First-principles data

According to DFT (r2SCAN), HfMnRhCo [F-43m] has a net spin moment of 1.27 Bohr magnetons per atom.

According to DFT-PBEsol, MgHf<sub>4</sub>N<sub>5</sub> [I4/m] has a theoretical electronic band gap of 0.00 eV.

At the DFT (r2SCAN) level, Pd<sub>3</sub>FePt<sub>4</sub> [P4/mmm] shows an E<sub>f</sub> of -0.15 eV/atom.

At the DD-r²SCANH level, SrO<sub>2</sub> [Pnma] (+0.5% biaxial strain in the (010) plane) shows a theoretical electronic band gap of 6.35 eV.

According to MS1, ordered Sn<sub>0.5</sub>Ge<sub>2.5</sub>Pb [Pmm2] has a density of states N(E) averaged over approximately E<sub>F</sub> ± 0.2 eV of 0.129 states/eV per atom.

At the r²SCAN+D3(BJ) level, C<sub>8</sub>H<sub>12</sub>N<sub>4</sub> [P-1] (at 2 GPa) shows a longest C bond length in the first coordination shell of 1.527 Å.

According to DFT-PBEsol, Ir<sub>3</sub>Fe<sub>3</sub>Pt [Cmcm] has a density of states N(E) averaged over approximately E<sub>F</sub> ± 0.4 eV of 1.183 states/eV per atom and a maximum local spin moment of 2.498 Bohr magnetons.

According to DFT (r2SCAN), CdHg2ZnTe4 [I-4] (+0.8% biaxial strain in the (001) plane) has an elastic strain energy of 0.531 meV per atom and an average in-plane stress (σ<sub>xx</sub> + σ<sub>yy</sub>)/2 (tensile > 0) of 0.349 GPa.

According to DFT-PBEsol, Cd2WNbN4 [P-6m2] (at 5 gigapascals) has a density of states N(E) averaged over approximately E<sub>F</sub> ± 0.2 eV of 0.343 states/eV per atom.

According to DFT (r2SCAN), CoNiAuAgSn4 [Cm] has a density of states N(E) averaged over approximately E<sub>F</sub> ± 0.2 eV of 0.521 states/eV per atom.

In the lab, NiSi2 (Fm-3m) shows a volume of 13.17 Å³/atom (diffraction). At the DFT (LDA) level, CaF2-type NiSi<sub>2</sub> shows a volume per atom of 12.8 Å^3/atom.

When Co (P63/mmc) is measured, the bulk modulus is 191.4 GPa (isothermal). According to PET-OMat-S (machine-learned potential), Co [R-3m] has a bulk elastic modulus of 161 GPa.